Calculated properties

[PET-MAD-S 1.6 (machine-learned potential)] Ge₃Si₃N₈ in R3, rhombohedral, +3% [0001] uniaxial strain: mean atomic volume = 11 Å^3/atom
[SevenNet-0 (machine-learned potential)] PtNi₇ intermetallic in P6̄m2, hexagonal: mean atomic volume = 11 Å^3/atom
[GGA-PBEsol] bcc metallic lead: mean atomic volume = 30 Å^3/atom [experiment: Pb (Fm-3m): volume = 30.33 Å³/atom (diffraction)]
[HSE] barium mercury arsenide (Ba₂HgAs₂) in Cmc2₁, orthorhombic, (001) plane strained biaxially by -2.4%: mean atomic volume = 32 Å^3/atom
[GGA-PBEsol] tungsten hemiboride in I4/mcm, tetragonal: mean atomic volume = 12 Å^3/atom [experiment: volume = 12.26 Å³/atom (diffraction)]
[HSE] Sc₄ZrAg intermetallic in P4/mmm, tetragonal: mean atomic volume = 23 Å^3/atom
[SevenNet-0+D3(BJ) (machine-learned potential)] Cd₄Sn₄PNAs₆ in P1, triclinic: mean atomic volume = 26 Å^3/atom
[mBEEF] Zr₆FeGaSn intermetallic in P6̄, hexagonal, (0001) plane strained biaxially by -1%: mean atomic volume = 20 Å^3/atom
[AM05] Ni2CuIn4 in R-3m: mean atomic volume = 19 Å^3/atom
[r²SCAN] PdPtCu₄Zn₆ intermetallic in I4/mmm, tetragonal: mean atomic volume = 13 Å^3/atom
[r²SCAN] barium aluminum indium oxide (Ba₂Al₃InO₈) in P3, trigonal: mean atomic volume = 16 Å^3/atom
[r²SCAN] hafnium zirconium oxide (Hf₃ZrO₈) in Cm, monoclinic: mean atomic volume = 10 Å^3/atom